hexagonal WTi$_2$C$_2$Si [P-6m2] by r²SCAN -> bulk resistivity at room temperature 46.2 uOhm cm
RuIrGe2 [Pmc21] by GGA-PBEsol -> bulk resistivity at room temperature 59.4 uOhm cm
tetragonal Ga$_4$V$_2$Zr [I4/mmm] by GGA-PBEsol (remark: doubtful) -> bulk resistivity at room temperature 37.6 uOhm cm
tetragonal LiRh$_2$Ti [P4/mmm], same cell size and shape as TiRh$_2$Zn by GGA-PBEsol -> bulk resistivity at room temperature 7.4 uOhm cm
orthorhombic MgZrSc$_2$ [Pmmm] by GGA-PBEsol -> bulk resistivity at room temperature 78.8 uOhm cm
AuPd [I41/amd], on the lattice of PtPd by GGA-PBEsol -> bulk resistivity at room temperature 3.5 uOhm cm; vs experiment: unstrained AuPd (alloy, Fm-3m): resistivity 23.53 μΩ cm (293 K, recommended value from a critical evaluation of measurements)
tetragonal Zn$_2$ZrSc [P4/mmm] by GGA-PBEsol -> bulk resistivity at room temperature 53.8 uOhm cm
tetragonal Al$_4$Li$_3$Sr$_2$Si [P-4m2] by r²SCAN -> bulk resistivity at room temperature 47.8 uOhm cm